DFT results

compound	space group	system	functional	result	experimental value
monoclinic ZnHg₂Cd₂Te₅	Cm	-	GGA-PBEsol	unit cell dimension a 7.858 Å; b lattice parameter 4.539 Å; unit-cell edge length c 18.77 Å	-
rhombohedral Bi₃SbTe₆	R3m	-	r²SCAN+rVV10	unit cell dimension a 4.363 Å; unit-cell edge length c 62.62 Å	-
rhombohedral ordered Ga₀.₅Al₀.₅Sb	R3m	Zn_Al, +2.4% biaxial strain in the (0001) plane (cubic {111}), 1 in 7 substituted	GGA-PBEsol	unit cell dimension a 4.448 Å; unit-cell edge length c 20.85 Å; average distance from the dopant site to its 4 nearest neighbors 2.636 Å; lattice volume change on a per-atom basis -0.693 %	-
BaPtSb	P-6m2	-	GGA-PBE	unit cell dimension a 4.600 Å; unit-cell edge length c 4.973 Å; density 8.274 g/cm^3; mean nearest-neighbor separation 2.983 Å; smallest interatomic separation 2.656 Å	a = 4.535, c = 4.884 Å
rhombohedral AlIn₂Sc₂N₅	R3m	Co_Al, 1 in every 4 substituted	GGA-PBEsol	unit cell dimension a 3.157 Å; unit-cell edge length c 38.37 Å; average distance from the dopant site to its 6 nearest neighbors 2.116 Å; lattice volume change on a per-atom basis -0.722 %	-
tetragonal hafnium orthosilicate	I4₁/amd	-	GGA-PBE	unit cell dimension a 6.646 Å; unit-cell edge length c 6.014 Å; density 6.766 g/cm^3; mean nearest-neighbor separation 1.722 Å; smallest interatomic separation 1.638 Å	a = 6.57, c = 5.96 Å (hafnon), density = 6.97 g/cm³ (zircon type (hafnon), synthetic)
tetragonal SnSi₂CGe₂	I4̄m2	-	GGA-PBEsol	unit cell dimension a 3.694 Å; unit-cell edge length c 16.64 Å; density 4.856 g/cm^3; mean nearest-neighbor separation 2.245 Å; smallest interatomic separation 2.069 Å	-
tetragonal sodium lanthanum sulfide	I4₁/amd	-	GGA-PBEsol	unit cell dimension a 5.731 Å; unit-cell edge length c 12.06 Å; density 3.789 g/cm^3; mean nearest-neighbor separation 2.854 Å; smallest interatomic separation 2.849 Å	-